tetragonal Ca$_2$TaO$_4$ [I4/mmm] by PBEsol -> formation enthalpy -2.86 eV per atom
orthorhombic Mn$_2$Hg$_2$S$_3$Te [Pmmm] by SevenNet-l3i5 (machine-learned potential) (remark: not the ground state) -> formation enthalpy -0.11 eV per atom
rhombohedral BaMg$_2$As$_2$O$_8$ [R$\bar{3}$] by HSE06 -> formation enthalpy -2.26 eV per atom
TlAgSe [P4/nmm] by BEEF-vdW -> formation enthalpy -0.27 eV per atom; vs expt.: TlAgSe (Pnma): formation enthalpy -74.3 kJ/mol (298 K, EMF)
orthorhombic Co$_2$Cu$_4$AgAl [Pmm2] by MACE-MPA-0 (machine-learned potential) -> formation enthalpy 0.06 eV per atom
tetragonal Ti$_3$Fe$_4$ [I4/mmm] by GAM (remark: doubtful: it includes the strain energy of another functional's geometry) -> formation enthalpy 0.04 eV per atom
triclinic V$_2$FePtNi$_4$Pd$_4$ [P1] by PET-OMat-S (machine-learned potential) -> formation enthalpy -0.15 eV per atom
hexagonal YInCO [P6$_3$mc] by r²SCAN -> formation enthalpy -1.37 eV per atom
triclinic C$_5$H$_4$N$_2$O$_3$S$_2$ [P$\bar{1}$] by r2SCAN+D4 (remark: doubtful: it includes the strain energy of another functional's geometry) -> formation enthalpy -0.45 eV per atom
Ti3MoCo2Cu2 [P4mm] by SevenNet-l3i5 (machine-learned potential) -> formation enthalpy -0.15 eV per atom
tetragonal SrMg$_2$Ir$_4$Si$_4$ [I$\bar{4}$2m] by r²SCAN -> formation enthalpy -0.80 eV per atom
trigonal Sc$_2$SnN$_3$ [P$\bar{3}$m1] by HSE06 (remark: doubtful: it includes the strain energy of another functional's geometry) -> formation enthalpy -1.09 eV per atom
Nb4Fe4Ru4Al3Ga [P-43m] by PBEsol -> formation enthalpy -0.48 eV per atom
monoclinic Sc$_3$BiTe$_5$Se [P2$_1$/m] by MACE-MPA-0 (machine-learned potential) -> formation enthalpy -1.00 eV per atom
rhombohedral Ga$_4$B$_3$As$_7$ [R3] by r²SCAN -> formation enthalpy -0.19 eV per atom
orthorhombic HfTa$_3$SiC$_2$ [Cmcm] by HSE06 -> formation enthalpy -0.73 eV per atom
Lu2Si2S7 [C2/m] by HSE06 -> formation enthalpy -1.24 eV per atom
trigonal Ga$_2$TeS [P$\bar{3}$m1], P$\bar{3}$m1-ordered, unlike-pair fraction 17% by r2SCAN+D3(BJ) -> formation enthalpy -0.54 eV per atom
hexagonal LuCoPb [P6$_3$/mmc] by PBEsol -> formation enthalpy -0.20 eV per atom
trigonal Ta$_2$SnS$_4$Te$_2$ [P3m1] by rev-vdW-DF2 -> formation enthalpy -0.75 eV per atom
orthorhombic CaPbTi$_2$O$_6$ [Amm2] by MACE-MPA-0 (machine-learned potential) -> formation enthalpy -2.86 eV per atom
monoclinic CaClI [C2/m] by r2SCAN+D3(BJ) -> formation enthalpy -2.43 eV per atom
rhombohedral InAl$_4$PAs$_4$ [R3m] by SCAN -> formation enthalpy -0.55 eV per atom
Ge6S5 [C2/m] by HSE06 (remark: doubtful: it includes the strain energy of another functional's geometry) -> formation enthalpy 0.06 eV per atom
orthorhombic La$_2$Al$_2$Ge [Cmcm] by PBEsol -> formation enthalpy -0.64 eV per atom
cubic Na$_2$IrBr$_6$ [Fm$\bar{3}$m] by PBEsol -> formation enthalpy -0.90 eV per atom
tetragonal Ba$_2$CoAuN [P4/mmm] by LAK (remark: doubtful: it includes the strain energy of another functional's geometry) -> formation enthalpy -0.51 eV per atom
orthorhombic Cs$_2$Li$_2$ZrSe$_4$ [C222] by LDA -> formation enthalpy -1.35 eV per atom
rhombohedral HfTiFe$_3$As$_2$ [R3m] by r²SCAN -> formation enthalpy -0.36 eV per atom
orthorhombic La$_4$PtZn$_2$Pd [Pmm2] by OFR2 (remark: doubtful: it includes the strain energy of another functional's geometry) -> formation enthalpy -0.64 eV per atom
cubic K$_2$VBr$_6$ [Fm$\bar{3}$m], ferromagnetic by mBEEF (remark: doubtful: it includes the strain energy of another functional's geometry) -> formation enthalpy -1.45 eV per atom
trigonal IrAg$_2$CuAl$_4$ [P3m1] by PBEsol -> formation enthalpy -0.29 eV per atom